A free-standing 2D crystal of Pd2Pt2Se4TeS3 was studied in PBE0@PBE, where its theoretical band-gap energy equals 2.74 eV. InCuO2 (P3m1, trigonal) was studied in DFT-PBEsol, where its mean atomic volume equals 13.6 Å³ per atom. In experiments on InCuO2 (R-3m), the volume is 13.60 Å³/atom (diffraction). PbSiCl6 (C2, monoclinic) was studied in PBE+D3(BJ), where its cell parameter a equals 6.770 Å, its b equals 11.73 Å, its c lattice constant equals 5.924 Å, its ρ equals 3.164 g/cm³, its mean nearest-neighbor separation equals 2.321 Å and its mean interatomic distance between silicon and its 6 nearest neighbouring atoms equals 2.241 Å. Within DFT-HSE06, hexagonal LaCl3 (P6_3/m, hexagonal) is found to have a theoretical band-gap energy of 5.83 eV. As measured, it has a band gap of 7.0 eV. Within PW91, the NiW (110) surface (P4/mmm, tetragonal) (thickness t = 11.3 Å) is found to have a DOS within ~0.2 eV of E_F of 0.926 states/eV per atom. Within SevenNet-l3i5 (machine-learned potential), the (11-20) surface of MgAl2 (P-3m1) (4.4 Å film) is found to have a specific surface energy of 0.73 J/m2. Within DFT-PBEsol, the NbTaHfC3 (010) surface (Imm2, orthorhombic) (thickness t = 9.0 Å) is found to have a work function of 3.52 eV. the B20 NiSi (001) surface (P2_13, cubic) (thickness t = 4.5 Å) was studied in DFT-PBEsol, where its specific surface energy equals 1.19 J/m2. P substituting for Te (next to 3 Ti) in HfTiSe2Te2 (P3m1) (1 in 8) was studied in PBE+D3(BJ), where its DOS within ~0.4 eV of E_F equals 0.323 states/eV per atom. Within DFT-PBEsol, a neutral Cd vacancy in spinel CdIn2O4 (Fd-3m) (28-atom cell, from the pure elements) is found to have a formation energy E_f of 5.80 eV. Within DFT-r2SCAN, BaSiGe (I4_1md, tetragonal) is found to have a DOS within ~0.4 eV of E_F of 0.317 states/eV per atom. CoAgO2 (P6_3/mmc, hexagonal) was studied in DFT-PBE, where its theoretical largest energy gap near the Fermi level equals 0.325 eV and its theoretical HOMO-LUMO gap equals 0.325 eV. A free-standing 2D crystal of α-GeSe (1-layer) was studied in DFT (LDA), where its E_vac − E_VBM equals 4.38 eV. When GeSe (orthorhombic layered, Pnma) is measured, the ionisation energy is 5.48 eV (XPS). the tetragonal BaO2 (001) surface (I4/mmm, tetragonal) (thickness t = 13.8 Å) was studied in HSE06@PBE, where its theoretical band-gap energy equals 4.07 eV. A S_N center in Ti3CN2 (P-3m1, trigonal) (1 in every 8 substituted) was studied in MACE-MPA-0 (machine-learned potential), where its substitution energy E_sub equals 2.27 eV. Within DFT-PBEsol, the TaHf (11-20) surface (R-3m, rhombohedral) (thickness t = 7.6 Å) is found to have a mean nearest-neighbor separation of 2.867 Å, a film thickness t from the outermost nuclear positions of 6.115 Å and a closest atom–atom distance of 2.729 Å. Within PET-OMat-S+D3(BJ) (machine-learned potential), GaAlSb2 (R3m) is found to have a mean atomic volume of 29.0 Å³ per atom. Al8AsP3Sb4 (I-4m2, tetragonal) was studied in r2SCAN+D3(BJ), where its hole eff. mass (directional harmonic avg.) equals 0.254 m_e and its mixing energy relative to Al2AsSb and Al2PSb in the P-4m2 structure equals 1.322 meV atom⁻¹. Within PBE+rVV10L, a Nb_Ta center in TaWTiC3 (I4mm, tetragonal) (1 in every 5 substituted) is found to have a DOS within ~0.4 eV of E_F of 0.333 states/eV per atom. A N_S center (next to 3 W) in VWS2Se2 (P3m1, trigonal) (1 in every 8 substituted) was studied in r2SCAN+D3(BJ), where its substitution energy E_sub equals 1.64 eV. the Zn3SnMg2S3Se3 (10-10) surface (P31m, trigonal) (thickness t = 12.1 Å) was studied in DFT-PBE, where its mean nearest-neighbor separation equals 2.435 Å, its film thickness t from the outermost nuclear positions equals 11.39 Å and its closest atom–atom distance equals 2.296 Å. AuRbI3 (C2/m, monoclinic) was studied in DFT-PBEsol, where its mean atomic volume equals 39.1 Å³ per atom. As measured, it has a volume of 40.85 Å³/atom (295 K, diffraction). Within DFT-HSE06, a free-standing 2D crystal of CdMgCl2Br2 (Cm, monoclinic) (1-layer) is found to have a theoretical minimum direct energy gap of 4.988 eV. δ-WN was studied in PET-OMAD-S (machine-learned potential), where its mean atomic volume equals 10.1 Å³ per atom. When WN (P-6m2) is measured, the volume is 10.23 Å³/atom (diffraction).